Calculated properties

## AuBiBaTe3 (P2_1/m)
r²SCAN+rVV10 results
ratio of bulk modulus to shear modulus: 1.91
vl: 2.80 km/s
shear wave velocity: 1.56 km/s
Debye velocity: 1.73 km/s
Debye temp.: 159 K
amorphous limit of the lattice thermal conductivity: 0.31 W/m-K

## CuHf4P (P4/mcc)
DFT-r2SCAN results
remark: metallic, and in good metals electrons carry most of the heat
ratio of bulk modulus to shear modulus: 2.40
vl: 4.23 km/s
shear wave velocity: 2.19 km/s
Debye velocity: 2.45 km/s
Debye temp.: 278 K
amorphous limit of the lattice thermal conductivity: 0.70 W/m-K

## VRhCuS4 (Imma)
DFT-r2SCAN results
remark: metallic, and in good metals electrons carry most of the heat
ratio of bulk modulus to shear modulus: 2.73
vl: 5.81 km/s
shear wave velocity: 2.88 km/s
Debye velocity: 3.23 km/s
Debye temp.: 375 K
amorphous limit of the lattice thermal conductivity: 0.98 W/m-K

## PbSe (Cm)
r²SCAN+rVV10 results
ratio of bulk modulus to shear modulus: 3.23
vl: 2.34 km/s
shear wave velocity: 1.10 km/s
Debye velocity: 1.24 km/s
Debye temp.: 119 K
amorphous limit of the lattice thermal conductivity: 0.26 W/m-K
experimental value: PbSe (Fm-3m): longitudinal speed of sound 3200 m/s (300 K, ultrasonic pulse-echo), transverse speed of sound 1750 m/s (300 K, ultrasonic pulse-echo), mean speed of sound 1.963 km/s; PbSe (cubic, Fm-3m): Debye temperature 138 K (single crystal)